Calculated properties

SnSeS [C2/m] by HSE => theoretical energy band gap 1.2 eV; vs observed: SnSeS (alloy, P-3m1): band gap = 1.59 eV (nanostructure, diffuse reflectance)
Li₂ZnSiTe₄ [I4̄] by HSE => theoretical energy band gap 2.4 eV
BaSn₂O₃ [Pnna] by HSE => theoretical energy band gap 1.5 eV
Ca₃Pm₂UN₆ [C2/m] by HSE (remark: 4f levels left out) => theoretical energy band gap 2.5 eV
K₂MoBr₆ [I4/m] by HSE => theoretical energy band gap 1.4 eV
ZnIn₂SnF₆ [R3̄] by HSE => theoretical energy band gap 2.7 eV
BiTiSbO6 [P312] by r²SCAN => theoretical energy band gap 2.2 eV
RbPBr3 [P-1] by HSE => theoretical energy band gap 3.3 eV
Ag5Au3S4 [P1] by HSE => theoretical energy band gap 1.9 eV
SrMg₂Ge [P4/nmm] by r²SCAN => theoretical energy band gap 0.0 eV
KCaMnCl6 [C2/c] by HSE => theoretical energy band gap 1.8 eV
Nb₂PdSn [P2₁/m] by r²SCAN => theoretical energy band gap 0.0 eV
LaYW₂C₃ [Cm] by r²SCAN => theoretical energy band gap 0.0 eV
CaNiCuP₂ [I4̄m2] by r²SCAN => theoretical energy band gap 0.0 eV
Na₅TlF₈ [I4̄] by HSE => theoretical energy band gap 5.3 eV
K₂CaCdSb₂ [P4̄m2] by HSE => theoretical energy band gap 1.4 eV
Ag₃RuF₇ [Cm] by HSE => theoretical energy band gap 2.6 eV
C₁₄H₁₂ClNO₂S [P1̄] by HSE => theoretical energy band gap 4.0 eV
TiAs2Te6 [C2/m] by r2SCAN+rVV10 => theoretical energy band gap 0.0 eV
MgHg4Te5 [P3m1] by HSE => theoretical energy band gap 0.3 eV
CuHg₂AlTe₄ [Pmn2₁] by HSE => theoretical energy band gap 1.0 eV
chloroaniline [Pnma] by HSE => theoretical energy band gap 3.6 eV
HfTi₃N₄ [Cmmm] by HSE => theoretical energy band gap 0.0 eV
RbSbS₃ [P2₁] by HSE => theoretical energy band gap 2.5 eV
BaSr4Pd2 [Ima2] by r²SCAN => theoretical energy band gap 0.0 eV
KCr(C₂O₄)₂·2H₂O [C2/m] by r2SCAN+U => theoretical energy band gap 3.6 eV
K₄UO₂(PO₄)₂ [P4₂/nmc] by HSE => theoretical energy band gap 4.1 eV
MgSc₂S₃ [P3̄m1] by HSE => theoretical energy band gap 0.0 eV
TlZnPdF₆ [Imma] by HSE => theoretical energy band gap 2.7 eV
TlSr₂FeO₅ [Cmc2₁] by HSE => theoretical energy band gap 2.7 eV
KNaV4O9·2H2O [C2/c] by HSE => theoretical energy band gap 3.8 eV
Li₅PuO₆ [C2/m] by HSE => theoretical energy band gap 3.1 eV